MACE-MPA-0 (machine-learned potential) gives Ti2GaAl [P4/mmm] (+2.25% biaxial strain in the (001) plane) a mean atomic volume of 16.2 Å^3/atom. GGA-PBEsol predicts that a sheet of Ga2TeSe (remark: doubtful) has an electron affinity of 4.15 eV. PBEsol+U gives alpha-HFeO$_2$ ((010) in-plane biaxial strain of +1%) a total magnetic moment per atom of 0.00 μB per atom. DFT-LDA predicts that trigonal Cd$_2$BaCTe [P3m1] has a ΔH$_f$ of 0.07 eV atom⁻¹. PET-OMat-S (machine-learned potential) gives cubic titanium [Fm-3m] a mean atomic volume of 17.2 Å^3/atom. In the lab, Ti (P63/mmc) shows a volume of 17.66 Å³/atom (diffraction). GGA-PBE predicts that cubic titanium(IV) oxide [Fd-3m] (under 4.5 GPa) has an electron effective mass m* of 0.92 m0. In the lab, TiO2 (anatase, I41/amd) at ambient pressure shows an electron mass of 1 m_e (single crystal). PBE+U gives NaSnFe2F9 [C2/c] a mean atomic volume of 13.9 Å^3/atom. GGA-PBEsol predicts that Li2NbBiO6 [R3] (+4.5% biaxial strain in the (0001) plane) has a strain along the (0001) plane normal of -1.220 %. vdW-DF2 predicts that trigonal AlScN$_2$ [P3m1] (+1.2% strain applied along the [11-20] axis) has a mean atomic volume of 13.2 Å^3/atom. GGA-PBEsol predicts that InBNP [P3m1] has a B$_0$ of 136 GPa. DFT-LDA gives hexagonal AgSc$_2$GeN$_4$ [P-6m2] a computed E$_{gap}$ of 0.00 eV. PET-OMAD-S (machine-learned potential) gives orthorhombic In$_2$Ag$_9$Au [Cmmm] ((001) in-plane biaxial strain of -1.2%) a mean atomic volume of 17.2 Å^3/atom. SevenNet-l3i5 (machine-learned potential) gives rhombohedral In$_2$CdGeO$_6$ [R3] (remark: without LO-TO splitting) a highest optical phonon frequency at Γ of 609 1/cm. GGA-PBEsol gives A15 PbV$_3$ [Pm-3n] a density of electronic states g(E) within roughly 0.2 eV on either side of the Fermi level of 1.498 states/eV per atom. HSE06@PBE gives cubic perovskite barium zirconium oxide ((111) in-plane biaxial strain of -1%) a computed minimum direct band gap of 5.189 eV. Measurements on unstrained BaZrO3 (cubic perovskite, Pm-3m) find a smallest direct gap of 4.89 eV (UV-visible transmittance). r²SCAN gives CsGeClI2 [P4/mmm] a C$_{33}$ of 51.08 GPa, a C$_{44}$ of 12.67 GPa, a Poisson's ratio (Voigt–Reuss–Hill average) of 0.253, a polycrystalline longitudinal sound velocity of 3.102 km/s, a polycrystalline shear wave velocity of 1.785 km/s and an elastic-constant Debye temperature T$_D$ of 175.7 K. HSE06@PBE predicts that orthorhombic TaBiPb$_2$O$_6$ [Amm2] ((001)-plane biaxial strain: -2.25%, cell clamped out of plane) has a computed E$_{gap}$ of 1.99 eV. GGA-PBEsol gives cubic germanium(IV) oxide [Fm-3m] a ΔH$_f$ of -1.10 eV atom⁻¹. Experimentally, GeO2 (phase not stated) has a formation enthalpy of -580 kJ/mol (298 K). PBE+D2 predicts that trigonal Mo$_2$Se$_3$Te [P3m1] ((0001) in-plane biaxial strain of -1.2%) has a m$_h$* (harmonic average over directions) of 1.303 m0. GGA-PBE predicts that Cd2Zn3O5 [R3m] has a mean atomic volume of 14.1 Å^3/atom. r²SCAN+rVV10 gives a sheet of LaOBiS$_2$ (+3% in-plane biaxial strain) an electron affinity of 4.42 eV. GGA-PBE gives trigonal HgSiNP [P3m1] a C$_{44}$ of 31.45 GPa. GGA-PBEsol gives β1-ZnNi [P4/mmm] a ρ$_{calc}$ of 8.947 g cm⁻³, an average nearest-neighbor distance of 2.486 Å, an a of 2.663 Å, a unit-cell parameter c of 3.248 Å and a mean Ni-site bond distance (CN = 12) of 2.545 Å. In the lab, it shows a = 2.73, c = 3.19 Å (L1_0). GGA-PBE gives hexagonal tungsten mononitride [P6$_3$/mmc] ((0001) in-plane biaxial strain of +1.5%) a density of electronic states g(E) within roughly 0.2 eV on either side of the Fermi level of 0.330 states/eV per atom, an E$_{strain}$ of 9.866 meV/atom and an average in-plane stress (σ$_{xx}$ + σ$_{yy}$)/2 (tensile > 0) of 10.74 GPa.